With DFT-r2SCAN, we obtain for orthorhombic RuAl3 (Cmcm, orthorhombic) a ⟨V_Bader⟩(Ru) of 32.1 Å^3 and a ⟨V_Bader⟩(Al) of 9.3 Å^3.
With DFT-r2SCAN, we obtain for Heusler Co2ZrSn a dNN(Co–Sn) of 2.71 Å and a dNN(Co–Zr) of 2.71 Å.
Calculations on KCu2IBrCl (P21/m) with r2SCAN+rVV10 yield an atomic volume of 25.7 A^3/atom.
With DFT-r2SCAN, we obtain for tetragonal Sr2Ag4GaAl3 (P-4m2, tetragonal) a ⟨V_Bader⟩(Sr) of 19.6 Å^3, a ⟨V_Bader⟩(Ag) of 28.4 Å^3, a ⟨V_Bader⟩(Ga) of 20.9 Å^3 and a ⟨V_Bader⟩(Al) of 15.5 Å^3.
With DFT-r2SCAN, we obtain for tetragonal Cs2Ba(O2)2 (I-42d, tetragonal) a Pugh's ratio B/G of 2.25, a compressional wave velocity of 3.14 km/s, a transverse sound velocity of 1.66 km/s, a vm of 1.85 km/s, a θ_Debye of 194 K and a minimum lattice thermal conductivity κ_min of 0.45 W/m-K.
With DFT-r2SCAN, we obtain for monoclinic WN (Cm, monoclinic) (remark: metallic, and in good metals electrons carry most of the heat) a Wiedemann–Franz electronic thermal conductivity at 300 K of 28 W/m-K, a Pugh's ratio B/G of 1.80, a compressional wave velocity of 6.45 km/s, a transverse sound velocity of 3.64 km/s, a vm of 4.05 km/s, a θ_Debye of 544 K and a minimum lattice thermal conductivity κ_min of 1.6 W/m-K.
Calculations on monoclinic La4PtTeSe2 (P2/m, monoclinic) with r2SCAN+rVV10 yield an imaginary part of the interband dielectric function at 0.5 eV of 38, an imaginary part of the interband dielectric function at 0.75 eV of 24, an imaginary part of the interband dielectric function at 1 eV of 14, an imaginary part of the interband dielectric function at 1.25 eV of 9.4, an imaginary part of the interband dielectric function at 1.5 eV of 9.1 and an imaginary part of the interband dielectric function at 2 eV of 3.6.
With DFT-r2SCAN, we obtain for orthorhombic Ba2Al3Ge (Pmm2, orthorhombic) a bulk resistivity times mean free path along the axis where the product is largest of 38.6 ×10⁻¹⁶ Ω m².
With DFT-r2SCAN, we obtain for La2Ni16Al (R3m) an avg. Bader charge (La) of 1.47 e, an avg. Bader charge (Ni) of -0.30 e and an avg. Bader charge (Al) of 1.88 e.
Calculations on CaNi2AsP (I4mm) with DFT-r2SCAN yield an absorption cross section per unit volume of a small sphere in water from 400 to 700 nm of 23 μm²/μm³ and an absorption cross section per unit volume of a small sphere in water from 700 to 1350 nm of 8.5 μm²/μm³.
Calculations on monoclinic Cu3Ni4NbO12 (Cm, monoclinic) with r2SCAN+U yield a Js of 0.37 T and a spin polarization P at the Fermi energy of 100 %.
Calculations on cubic Au3VTe4 (P-43m, cubic) with r2SCAN+rVV10 yield a tellurium 5p occupation number per atom of 4.4 and a normalized first moment of the occupied Te 5p projected density of states about the VBM of -3.41 eV.
Calculations on monoclinic Y5As4Te (C2/m, monoclinic) with r2SCAN+rVV10 yield an avg. Bader charge (Y) of 1.79 e, an avg. Bader charge (As) of -1.89 e and an avg. Bader charge (Te) of -1.40 e.
Calculations on orthorhombic AuIn (Cmcm, orthorhombic) with DFT-r2SCAN yield a bare plasma frequency ωpl of 7.58 eV, an rms Fermi velocity ⟨v_F²⟩^(1/2) of 12.7 ×10⁵ m/s, a ρ·λ of 11.2 ×10⁻¹⁶ Ω m², a lowest free-carrier plasma energy of 7.07 eV, a maximum plasma energy ħω_p of 8.25 eV and a resistivity × MFP along the best axis of 9.68 ×10⁻¹⁶ Ω m².
Calculations on K4Pa3SnO12 (Im-3m) with DFT-r2SCAN yield an absorption cross section per unit volume of a small sphere in water from 400 to 700 nm of 1.0 μm²/μm³ and an absorption cross section per unit volume of a small sphere in water from 700 to 1350 nm of 3.1 μm²/μm³.
With r2SCAN+U, we obtain for cubic Rb2LiPuF6 (Fm-3m, cubic) a rubidium 4p occupation number per atom of 5.9, a normalized first moment of the occupied Rb 4p projected density of states about the VBM of -11.25 eV, a plutonium 6d occupation number per atom of 1.1, a normalized first moment of the occupied Pu 6d projected density of states about the VBM of -5.70 eV, a plutonium 5f occupation number per atom of 5.2 and a normalized first moment of the occupied Pu 5f projected density of states about the VBM of -0.37 eV.
With r2SCAN+rVV10, we obtain for monoclinic Ba2ThCd2Sb4 (C2/m, monoclinic) a hole eff. mass (5° from c) of 0.21 mₑ, a mh* along b of 0.49 mₑ and an effective mass of holes at 5° to the bc-plane normal of 0.85 mₑ.
Calculations on tetragonal Sr2Ir3AuGe4 (P-4m2, tetragonal) with DFT-r2SCAN yield a dNN(Ir–Ge) of 2.47 Å, a dNN(Au–Ge) of 2.58 Å and a dNN(Sr–Ge) of 3.31 Å.
Experimentally, Na2MnGe2Se6 (I4/mcm) has a volume of 26.19 Å³/atom (153 K, diffraction). Calculations on tetragonal Na2MnGe2Se6 (I4/mcm, tetragonal) with r2SCAN+rVV10 yield an atomic volume of 25.9 A^3/atom.
With r2SCAN+U+rVV10, we obtain for trigonal V3OI7 (P3m1, trigonal) a calculated minimum direct energy gap of 0.46 eV and a calculated energy gap including spin-orbit interaction of 0.05 eV.
With r2SCAN+rVV10, we obtain for cubic MgMn2Te4 (Fd-3m, cubic) a bare plasma frequency ωpl of 2.00 eV, an rms Fermi velocity ⟨v_F²⟩^(1/2) of 3.18 ×10⁵ m/s, a ρ·λ of 41.6 ×10⁻¹⁶ Ω m² and a transport spin polarization Pt of 100 %.
With r2SCAN+rVV10, we obtain for monoclinic Na3HoI6 (C2, monoclinic) a ⟨V_Bader⟩(Na) of 10.0 Å^3, a ⟨V_Bader⟩(Ho) of 16.8 Å^3 and a ⟨V_Bader⟩(I) of 53.5 Å^3.
With r2SCAN+rVV10, we obtain for orthorhombic ZrGeTe3Se (Cmc21, orthorhombic) a zirconium 4d occupation number per atom of 3.0, a normalized first moment of the occupied Zr 4d projected density of states about the VBM of -2.56 eV, a germanium 4s occupation number per atom of 1.6, a normalized first moment of the occupied Ge 4s projected density of states about the VBM of -8.05 eV, a germanium 4p occupation number per atom of 2.3 and a tellurium 5s occupation number per atom of 1.8.
Calculations on Fe4CuZn4 (I4/mmm) with DFT-r2SCAN yield an atomic volume of 12.5 A^3/atom.